First-principles data

[MACE-MPA-0 (machine-learned potential)] ordered Mg0.5Zn0.5O (P-6m2, No. 187): volume = 12 Å³/atom
[SevenNet-l3i5 (machine-learned potential)] BaFCl (P4/nmm, No. 129): energy of formation = -3.3 eV/atom
[revPBE] MoSnCaO6 (P312, No. 149): computed band gap = 2.1 eV
[PBE] ordered Sn0.125Si0.875C (Pm, No. 6), [010], [001] shear strain component = +2.25%: mean distance to the nearest neighbour = 1.902 Å, shortest distance from C to its first shell of neighbours = 1.829 Å, longest distance from C to its first shell of neighbours = 2.137 Å
[SevenNet-l3i5+D3(BJ) (machine-learned potential)] AlGa3InN5 (Cm, No. 8), +3% strain along the [100] axis, no transverse cell relaxation: energy relative to the unstrained cell = 10.80 meV/atom, uniaxial stress, positive in tension = 9.432 GPa
[r2SCAN] Sn4CuAu3 (P2/m, No. 10): density of states within about 0.2 eV of the Fermi level = 0.321 states/eV per atom
[PBEsol] AlSc2YN4 (C2, No. 5), -1.5% (100) biaxial strain: lattice constant a = 6.325 Å, lattice constant b = 12.45 Å, lattice constant c = 5.454 Å, density = 4.893 g/cm³, mean distance to the nearest neighbour = 2.138 Å, shortest distance from Sc to its first shell of neighbours = 2.117 Å
[PBE] CaMgNF (I-4m2): computed band gap = 0.8 eV
[PBE+D3(BJ)] B2NP (P-6m2, No. 187) (remark: without LO-TO splitting): top optical phonon = 1335 cm-1
[PBEsol] ordered Si0.5Sn0.5 (P3m1, No. 156): volume = 27 Å³/atom
[LDA] TeBr2 (P4_2/mnm, No. 136), under an applied pressure of 1 GPa (remark: doubtful): mean electron mass = 0.31 m_e
[PBEsol] CsLiNb2O6 (P4/mmm): lowest optical phonon at the zone centre (negative if imaginary) = -258.6 cm⁻¹, mean electronic relative permittivity = 7.008, long-wavelength refractive index (mean over directions) = 2.647
[r2SCAN] ordered Hf0.375Ti0.625N (P4mm, No. 99): computed band gap = 0.0 eV
[rev-vdW-DF2] β-SnSe (Cmcm), -1.5% biaxial strain in the (010) plane: energy relative to the unstrained cell = 4.839 meV/atom, mean in-plane stress, positive in tension = -1.951 GPa
[r2SCAN] Cd2ZnMgO4 (Cmc2_1, No. 36), -1.2% (010) biaxial strain: longest distance from O to its first shell of neighbours = 2.236 Å, strain normal to the (010) plane = 1.480 %
[PBEsol] Al5W (P6_322, No. 182): density of states within about 0.4 eV of the Fermi level = 0.174 states/eV per atom
[PBEsol+SOC] Ni2BaP2 (I4/mmm, No. 139), +2% (001) biaxial strain: density of states within about 0.2 eV of the Fermi level = 0.721 states/eV per atom
[MACE-MPA-0 (machine-learned potential)] β-HgS: volume = 27 Å³/atom; vs experimental value: volume = 25.05 Å³/atom (diffraction)
[GFN1-xTB (tight binding)] GaIn6P7 (R3m), -2.4% biaxial strain in the (0001) plane: energy relative to the unstrained cell = 11.84 meV/atom, mean in-plane stress, positive in tension = -3.100 GPa
[optB88-vdW] NiSi2 (Fm-3m, No. 225): density of states within about 0.2 eV of the Fermi level = 0.303 states/eV per atom, mean Fermi velocity = 7.118 10⁵ m/s
[PBEsol+D3(BJ)] InAuSeTe (P3m1, No. 156), under an applied pressure of 6 GPa: computed band gap = 0.0 eV
[PET-MAD-S 1.6 (machine-learned potential)] Mg3AsH3 (Pm-3m, No. 221): energy of formation = -0.1 eV/atom
[PBE] Zr2HfO6 (C2, No. 5): energy of formation = -3.2 eV/atom
[PET-OMat-S (machine-learned potential)] Mo2W2TaC5 (P-6m2, No. 187): energy of formation = -0.2 eV/atom